Calculated properties

Formula; Symmetry; Case; Method; Remark; Result; measured
trigonal Hf2Zr3TaN6; P3m1, No. 156; -; DFT (PBE); -; "unit-cell parameter a 3.139 Å; c-axis lattice parameter 16.49 Å; density 10.57 g/cm³; average nearest-neighbor distance 2.257 Å"; -
tetragonal ZnHgS2; P-4m2, No. 115; uniaxial ε_[100] = +1.5%, ε⊥ = 0; DFT (PBEsol); without LO-TO splitting; maximum zone-center phonon frequency (no LO-TO splitting) 292 cm-1; -
trigonal CdZnSSe; P3m1, No. 156; under biaxial strain of +1% in the (0001) plane; DFT (PBE); without LO-TO splitting; maximum zone-center phonon frequency (no LO-TO splitting) 277 cm-1; -
tetragonal BAlP2; P-4m2, No. 115; -; HSE06@PBE; -; calculated band gap 1.34 eV; -
cubic Ba3CaH8; Pm-3m, No. 221; -; PET-MAD-S 1.6+D3(BJ) (machine-learned potential); -; B0 30 GPa; -
MoSnS4; P2/m; -; r²SCAN+rVV10; -; average DOS within approximately ±0.2 eV of the Fermi level 0.384 states/eV per atom; -
hexagonal V7Cu3B2C6; P6/mmm, No. 191; -; DFT (PBE); -; mean atomic volume 9.0 Å3/atom; -
rhombohedral Sc2Al2C2Sn; R3m, No. 160; -; DFT (PBEsol); -; "density 3.974 g/cm³; average nearest-neighbor distance 2.210 Å; unit-cell parameter a 3.534 Å; c-axis lattice parameter 33.22 Å; first-shell ⟨d⟩ at the Sn site 2.667 Å"; -
tetragonal lithium hexafluoromanganate(IV); P4_2/mnm, No. 136; -; DFT (PBEsol); -; E_f -2.69 eV per atom; -
cubic CaPb3; Pm-3m, No. 221; -; DFT (PBEsol); -; mean atomic volume 28.8 Å3/atom; volume 29.25 Å³/atom (diffraction)
orthorhombic Ga2AlP2Sb; Imm2, No. 44; -; DFT (PBE); -; electron band mass 0.10 m0; -
monoclinic HfZrS4; P2_1/c, No. 14; -; DFT (LDA); -; calculated band gap 0.27 eV; -
tetragonal Rb3Fe2F7; I4/mmm, No. 139; -; DFT (r2SCAN); -; maximum site-projected spin moment 3.670 μ_B; -
tetragonal ScGaAlN3; I4mm, No. 107; uniaxially strained by +1.5% along [110]; DFT (PBE); doubtful; electron band mass 0.29 m0; -
hexagonal Ca2AgAuP2; P-6m2, No. 187; -; DFT (PBE); -; mean atomic volume 21.2 Å3/atom; -
half-Heusler yttrium palladium bismuthide; -; -; DFT (PBE); -; E_f -0.95 eV per atom; -